[r2SCANh] ScNi (space group Pm-3m): a-axis length = 3.142 Å [observed: a = 3.171 Å (polycrystal, X-ray diffraction)]
[HSE06+D3] β-PbO2 (space group P42/mnm): a-axis length = 4.926 Å, unit-cell parameter c = 3.354 Å [observed: a = 4.94, c = 3.36 Å (rutile type)]
[vdW-DF-cx] Li2WO3(TeO3) (space group P21/c): a-axis length = 5.376 Å, cell length b = 12.907 Å, unit-cell parameter c = 8.534 Å, interaxial angle β = 125.06 °
[PBE] W5B21 (space group P63/m): a-axis length = 8.998 Å, unit-cell parameter c = 6.364 Å